{"compound": "BeIr", "space_group": "Cmcm", "method": "GGA-PBE", "enthalpy of formation [eV per atom]": -0.47}
{"compound": "CsNi2Sn6", "space_group": "P4/mbm", "method": "GGA-PBE", "magnetic moment per atom [μ_B/atom]": 0.00}
{"compound": "YBaI5", "space_group": "P2_1/m", "system": "Te_I", "method": "r2SCAN+rVV10, against HSE06's band edges", "donor level below the CBM [eV]": 2.27, "dopant acceptor level above the VBM [eV]": 1.21, "depth of the deepest CTL from the closest band edge [eV]": 1.21}
{"compound": "AlNi4Sr", "space_group": "Cmmm", "method": "r²SCAN", "calculated density [g cm⁻³]": 6.55, "energy relative to the most stable decomposition products [meV per atom]": 105, "cohesive energy [eV per atom]": 4.19, "electronic density of states at the Fermi level N(EF) [per eV per atom]": 0.67}
{"compound": "NiNaF5", "space_group": "C2/c", "method": "r²SCAN", "calculated density [g cm⁻³]": 3.36, "cohesive energy [eV per atom]": 3.51}
{"compound": "CuCl-IV", "method": "r²SCAN", "calculated density [g cm⁻³]": 4.76, "energy relative to the most stable decomposition products [meV per atom]": 77, "cohesive energy [eV per atom]": 3.13, "lab value": "CuCl (F-43m): cohesive energy 142.7 kcal/mol, or 3.094 eV per atom; CuCl (γ, zincblende, F-43m): density 4.14 g/cm³"}
{"compound": "tetragonal HgAg2I4", "method": "HSE", "computed minimum direct band gap [eV]": 2.20, "lab value": "HgAg2I4 (I-4): band gap 2.45 eV (nanostructure, diffuse reflectance)"}
{"compound": "SrYTe2", "space_group": "R-3m", "method": "GGA-PBE", "magnetic moment per atom [μ_B/atom]": 0.00}
{"compound": "MnZrAs", "space_group": "P-62m", "method": "r²SCAN", "minimum site-exchange energy of two unlike atoms [eV]": 1.75}
{"compound": "Cs3I2", "space_group": "R-3m", "method": "vdW-DF3-opt2", "area-normalized exfoliation energy [meV/Å²]": 14.5}
{"compound": "4H-SiC with aluminum doping of 10^19.2 cm⁻³ for a growth temperature of 1525 °C and an anion share of 0.8", "method": "HSE06 with charged-cell correction", "acceptor depth [eV]": 0.213}
{"compound": "BaLaBrF4", "space_group": "R3m", "method": "PBEsol ΔSCF, scaled to measurement", "lowest Ce³⁺ 4f–5d absorption energy [eV]": 4.67, "emission energy Eem of the 5d → 4f transition of Ce³⁺ [eV]": 4.22}